Computed values

[MACE-MPA-0 (machine-learned potential)] NbW (space group R-3m): volume = 17.6 Å³ per atom
[GGA-PBEsol] CdHgS2 (space group P-4m2), (001) biaxial strain, ε = -1.5%: volume = 25.0 Å³ per atom
[GGA-PBE] Pt3IrAl4 (space group R3), -2% uniaxial strain along [0001]: volume = 14.6 Å³ per atom
[PET-OMAD-S (machine-learned potential)] monoclinic barium bismuthate (space group C2/m), uniaxially strained by -1% along [010]: volume = 16.3 Å³ per atom [experiment: unstrained BaBiO3 (C2/m): volume 16.35 Å³/atom (diffraction)]
[GGA-PBEsol] hexagonal WO3 (space group P6/mmm): volume = 15.1 Å³ per atom [experiment: volume 14.99 Å³/atom (diffraction)]
[MACE-MPA-0 (machine-learned potential)] TiWO5 (space group Pm), at 7.5 GPa: volume = 11.9 Å³ per atom
[EAM (force field)] Mg2AuAg (space group Fm-3m), -1.5% biaxial strain in the (111) plane: volume = 19.0 Å³ per atom
[MACE-MPA-0 (machine-learned potential)] HfWVC3 (space group P-3m1): volume = 10.6 Å³ per atom
[MACE-MPA-0 (machine-learned potential)] magnesium metasilicate (space group C2/m), (001) biaxial strain, ε = +2%: volume = 9.6 Å³ per atom [experiment: unstrained MgSiO3 (Pbca): volume 10.43 Å³/atom (diffraction)]
[GGA-PBEsol] In2Ga3As2Sb3 (space group Cm): volume = 28.3 Å³ per atom
[DFT-LDA] LuMo6S8 (space group R-3), -1.2% biaxial strain in the (0001) plane: volume = 16.7 Å³ per atom
[SevenNet-0 (machine-learned potential)] TaAl12 (space group Im-3): volume = 16.9 Å³ per atom
[PET-OMat-S (machine-learned potential)] MnFe6Pt2Ni (space group P4mm): volume = 12.3 Å³ per atom
[GGA-PBE] GaAl2BN4 (space group Pm), at 12 gigapascals: volume = 9.2 Å³ per atom
[PBE+U] Li2CdV2O7 (space group I4/mmm): volume = 10.5 Å³ per atom
[GGA-PBEsol] Si3CSn2 (space group P3m1), (0001) biaxial strain, ε = +4.5%: volume = 22.2 Å³ per atom
[Stillinger-Weber (force field)] Cd5HgSe3Te3 (space group Cm), -0.5% uniaxial strain along [100]: volume = 30.7 Å³ per atom
[GGA-PBE] Pr2Cu9Mn3As7 (space group Pm): volume = 16.3 Å³ per atom [experiment: Pr2Cu9Mn3As7 (P-6): volume 16.13 Å³/atom (173 K, diffraction)]
[PET-OMAD-S (machine-learned potential)] YInAlAs3 (space group I4mm): volume = 21.8 Å³ per atom
[GGA-PBE] CsCl-type ZrRu: volume = 17.5 Å³ per atom [experiment: volume 17.21 Å³/atom (diffraction)]
[GGA-PBEsol] CdZnSeTe (space group P3m1), uniaxially strained by +1.6% along [11-20]: volume = 28.2 Å³ per atom
[MEAM (force field)] MnFe6Co (space group P4/mmm), (001) biaxial strain, ε = -1%: volume = 11.7 Å³ per atom
[r²SCAN] cadmium hafnate (space group R3c): volume = 12.8 Å³ per atom
[PET-MAD-S 1.6 (machine-learned potential)] Mg3CdF8 (space group Pm-3m): volume = 10.7 Å³ per atom